Calculated properties

Q: What does r2SCAN give for SnNiNa2O4 (space group #10) (FM configuration)?
A: The maximum spin magnetic moment on a single atom is 1.649 Bohr magnetons.

Task: estimate the vdW-DF2 result for NbCsRb2O4 (space group #42).
Answer: theoretical energy gap 3.27 eV

Task: estimate the MACE-MPA-0 (machine-learned potential) result for Hf4N3 (space group #166) (+3% biaxial (0001) strain at constant perpendicular cell length).
Answer: energy relative to the unstrained structure 37.42 meV per atom and mean biaxial stress (tension positive) 14.15 GPa

Task: estimate the PET-OMat-S (machine-learned potential) result for Nb4Co3Ni3Ga2 (space group Pm) (remark: without LO-TO splitting).
Answer: highest Γ-point phonon frequency 360 cm^-1

Task: estimate the TASK result for SiO2 (space group #182) (-2.4% [11-20] uniaxial strain, lateral dimensions fixed).
Answer: electron effective mass 0.58 m_e
Measurements on SiO2 (amorphous) find an electron mass of 0.5 m_e (film, tunnelling effective mass, thermally grown thin oxide, Fowler-Nordheim tunnelling).

Q: What does MACE-MPA-0 (machine-learned potential) give for Cu6AgNi (space group #25)?
A: The V/N is 12.7 A^3/atom.

Task: estimate the HSE06 result for a sheet of GaB3N2P2 (remark: doubtful).
Answer: conduction band minimum below the vacuum level 3.20 eV

Q: What does PBEsol give for tetragonal scheelite VBiO4?
A: The E_form is -2.05 eV/atom.

Q: What does PBEsol+DMFT give for Ni12Pd3Mn (space group #123)?
A: The maximum PM-phase persistent d-shell moment is 3.575 Bohr magnetons and the highest instantaneous on-site magnetic moment of the d electrons is 3.732 Bohr magnetons.

Task: estimate the PET-OMAD-S (machine-learned potential) result for RbMgP (space group P4/nmm).
Answer: compression modulus 27 GPa

Task: estimate the BLYP result for Co4IrZr (space group #216) (+0.5% [001] uniaxial strain).
Answer: density of states within about 0.2 eV of the Fermi energy 1.266 states/eV per atom, DOS spin polarization near EF -64.92 % and maximum spin magnetic moment on a single atom 1.425 Bohr magnetons

Q: What does LDA give for Ru2MoW (space group #123)?
A: The density of states within about 0.2 eV of the Fermi energy is 0.972 states/eV per atom and the mean Fermi speed is 5.445 10⁵ m/s.

Task: estimate the HSE06 result for Mg2ZrPbO6 (space group R3).
Answer: E_form -2.45 eV/atom

Q: What does GFN1-xTB (tight binding) give for GaAl2PAs2 (space group Imm2) (-1% biaxial strain in the (100) plane)?
A: The V/N is 21.8 A^3/atom.

Task: estimate the rVV10 result for C10H8Cl2AuI2N2 (space group #2) (remark: doubtful: a missing or small moment may come from starting with too little spin, or none).
Answer: density of states within about 0.4 eV of the Fermi energy 0.110 states/eV per atom

Task: estimate the PET-OMat-S (machine-learned potential) result for BaLi2GeS3Se (space group #8) (remark: without LO-TO splitting).
Answer: highest Γ-point phonon frequency 370 cm^-1

Task: estimate the LDA result for TaP (space group #63) (ε_biax = -2% in the (001) plane).
Answer: theoretical energy gap 0.00 eV
In the lab, unstrained TaP (I41md) shows a band gap of 0 eV (metallic, no gap).

Task: estimate the PBEsol+DMFT result for PdV2Se6 (space group C2/m).
Answer: maximum PM-phase persistent d-shell moment 0.632 Bohr magnetons, highest instantaneous on-site magnetic moment of the d electrons 1.921 Bohr magnetons and m*/m_band 1.574

Q: What does r2SCAN give for Ta4Mo3 (space group C2/m) (+1% biaxial strain in the (001) plane)?
A: The cell parameter a is 10.44 Å, the b-axis lattice constant is 3.257 Å, the cell parameter along the c axis is 7.103 Å, the ρ_calc is 14.03 g/cc, the average distance from each atom to its closest neighbor is 2.760 Å and the d_min(Mo–first shell) is 2.753 Å.

Q: What does HSE06 give for AlGeTaO6 (space group #102)?
A: The theoretical energy gap is 3.71 eV.

Task: estimate the PBEsol result for Co3Rh (space group #187) (at the lattice parameters of FeCo3).
Answer: average distance from each atom to its closest neighbor 2.417 Å and average nearest-neighbor distance at the 12-coordinate Rh site 2.504 Å

Q: What does HSE06 give for CaLiGa3 (space group I-4m2)?
A: The E_form is -0.42 eV/atom.

Task: estimate the PBEsol result for Ag5PO4Se (space group P4/nmm).
Answer: V/N 15.1 A^3/atom

Q: What does BEEF-vdW give for C23H11F5Te2S2 (space group P-1)?
A: The electron effective mass is 3.28 m_e.